Computed values

[G0W0+BSE] CdB₂O₄ (I4/m), under uniaxial strain of -2.4% in the [001] direction: lowest direct exciton binding energy = 0.723 eV, 589 nm refractive index with excitonic contributions included = 1.788
[PET-OMat-S (machine-learned potential)] Nb5CN4 (R-3m): softest optical mode frequency at q = 0 (negative if unstable) = 78.92 cm^-1
[GGA-PBEsol] Cu₄Ni₂SiGeO₁₀ (Cm): spin polarisation near the Fermi level = -10.83 %, largest atomic spin magnetic moment = 1.537 μ_B
[HSE] ZnGaF₅ (Immm): mean atomic volume = 13 Å3/atom
[SCAN] Li2HgSiSe4 (I-42m): calculated E_gap = 1.6 eV
[r²SCAN] Cd₂Hg₃Se₂TeS₂ (Pm), at p = 4.5 GPa: cell parameter a = 7.358 angstrom, b-axis lattice constant = 4.219 angstrom, c = 17.21 angstrom, mass density = 7.393 g/cm³, ⟨d_NN⟩ = 2.531 angstrom, shortest Te–X distance (X in the first shell) = 2.714 angstrom
[HSE06+D3] C₄H₄Cl₂ (P1̄), at p = 4.5 GPa: electron band mass = 0.79 mₑ
[DFT-LDA] Fe2Ni (Cmcm): calculated E_gap = 0.0 eV
[r²SCAN] Cr₃FeCo₄ (Fmm2): calculated E_gap = 0.0 eV
[r²SCAN+D3(BJ)] 1T-NbS2 (P-3m1), -1.5% uniaxial strain along [0001]: cell parameter a = 3.369 angstrom, c = 5.777 angstrom, mass density = 4.593 g/cm³, ⟨d_NN⟩ = 2.470 angstrom, shortest Nb–X distance (X in the first shell) = 2.470 angstrom, maximum first-shell bond length around niobium = 2.470 angstrom; vs experimental value: NbS2 (P-3m1): a = 3.42, c = 5.938 Å (film, 293 K, synchrotron powder XRD); unstrained NbS2 (rhombohedral, R3m): density 4.4 g/cm³ (298 K)
[AM05] orthorhombic CrB, under +1.5% shear between [001] and [010]: electronic density of states near the Fermi level (within about 0.2 eV) = 0.668 states/eV per atom, avg. Fermi velocity v_F = 3.403 10⁵ m/s, strain energy = 1.404 meV/atom, shear component of the stress tensor = 3.668 GPa
[r²SCAN] BaSrCdLaTe₄ (P2/m): ΔH_f = -1.5 eV atom⁻¹